DFT results

compound & space group & system & method & calculated band gap [eV] & measured \\
\hline
Ba2ScTaO6 & Fm-3m & on the lattice of Ba2GaTaO6 & HSEsol & 4.70 & unstrained Ba2ScTaO6 (Fm-3m): band gap = 4.66 eV (powder, diffuse reflectance) \\
InGe$_{2}$BiSe$_{5}$ & P3m1, #156 & - & HSEsol & 0.00 & - \\
Ga$_{3}$P$_{2}$As & Imm2, #44 & - & SCAN & 1.71 & - \\
cubic LaAlO$_{3}$ & Pm$\bar{3}$m, #221 & [110]–[001] shear strain: +1.5% & PBE0@PBE & 5.77 & unstrained LaAlO3 (perovskite, R-3c): band gap = 5.6 eV \\
W$_{3}$Se$_{5}$S & - & two-dimensional crystal, biaxial in-plane strain ε = +0.5% & revPBE & 1.49 & - \\
InGaZnO$_{4}$ & R3m, #160 & uniaxial strain ∥ [0001]: -0.5% & PBEsol & 1.17 & unstrained InGaZnO4 (R-3m): band gap = 3.27 eV (powder, optical gap) \\
Sr2HfMnO6 & P4/mmm & on the lattice of Sr2HfTiO6 & PBE & 0.00 & - \\
HfTi$_{2}$NiSi$_{4}$ & Pm, #6 & uniaxial strain ∥ [001]: -1.5% & LAK & 0.00 & - \\